{"formula": "BaAl2SnO6", "sg": "P4/mmm, no. 123", "xc": "mBEEF", "mean atomic volume [Å³ per atom]": 11}
{"formula": "rhombohedral graphite (C)", "sg": "R-3m", "case": "at 2 GPa", "xc": "r2SCAN+rVV10", "mean atomic volume [Å³ per atom]": 8, "expt.": "C (R-3m) at ambient pressure: volume = 8.74 Å³/atom (diffraction)"}